Calculated properties

compound, space group, system, theory, volume [Å³ per atom], experimental value
ordered Sn0.125Ge0.625Si0.25, Cmm2, (001)-plane biaxial strain: +1.5%, GFN1-xTB (tight binding), 24.9, -
AlAsSiS, P3m1, -, r2SCAN+D3(BJ), 22.5, -
Na2PbI4, Cmmm, -, r2SCAN, 39.1, -
K2TlInCl8, I-4, -, PBEsol+D3(BJ), 27.7, -
ScFeIn, I4mm, -, PBEsol, 17.2, -
Si3Se4, Pbam, -, PET-MAD-S 1.6 (machine-learned potential), 22.3, -
Si, Cmmm, -, r2SCAN, 14.9, Si (Fd-3m): volume = 20.02 Å³/atom (diffraction)
TiRu2AgAl2, Cmmm, -, HSE06, 14.2, -
CsLi2TeCl, I4mm, -, r2SCAN-L, 28.8, -
InGeSb, P3m1, -, HSE06, 26.2, -
PbGe2, I41/amd, -, r2SCAN, 28.7, -
Ca2LaS3, P-3m1, -, r2SCAN, 23.9, -